Computed values

With PBE, we obtain for a (110)-oriented surface of NiPt2Fe (Pmmm) (thickness t = 8.6 Å) a net spin moment of 1.09 Bohr magnetons per atom. With HSE06@PBE, we obtain for the (010) surface of monoclinic Ga2S3 (Cc) (6.6 Å film) an E_vac − E_CBM of 3.84 eV. With rev-vdW-DF2, we obtain for a (010)-oriented surface of TiGeSi (Fdd2) (thickness t = 4.3 Å) a WF of 4.38 eV. With MACE-MPA-0 (machine-learned potential), we obtain for S-site Sb in Be3CdSSe3 (R3m) (on 1 of 4 sublattice sites) a ΔE_sub of 2.80 eV. Calculations on MgRh6As4 (P-6m2) with PBEsol yield an electronic DOS in a window of about ±0.4 eV centered on the Fermi energy of 0.468 states/eV per atom. Calculations on SnAl4O8 (C2/m) with r2SCAN yield a calculated largest gap near EF of 4.375 eV and a calculated energy gap between occupied and unoccupied states of 4.375 eV. Calculations on a (10-10)-oriented surface of cinnabar mercury telluride (thickness t = 17.8 Å) with HSE06@PBE yield a calculated band gap of 1.34 eV. Experimentally, bulk HgTe (F-43m) has a band gap of 0 eV (a semimetal, at an unstated temperature). Calculations on Ga3Al2P4As (Imm2) with PBE yield an atomic volume of 21.4 Å³ per atom. With LDA, we obtain for the (110) surface of B2 KCl (Pm-3m) (15.9 Å film) an ionization energy of 5.79 eV. In experiments on KCl (phase not stated), the ionisation energy is 8.6 eV (valence band below vacuum level, electron absorption). With r2SCAN, we obtain for Nb3Ta3Hf2C8 (Cm) an electronic DOS in a window of about ±0.4 eV centered on the Fermi energy of 0.301 states/eV per atom. Calculations on a neutral Mg vacancy defect (6-fold site) in magnesium metagermanate (P1) (30-atom cell, μi = μi(pure element)) with revPBE+D3(BJ) (remark: doubtful: it includes the strain energy of another functional's geometry) yield a formation energy E_f of 7.37 eV. Calculations on Ga3InSe2S2 (P3m1) with PBEsol+D3(BJ) yield a calculated largest gap near EF of 0.775 eV and a calculated energy gap between occupied and unoccupied states of 0.775 eV.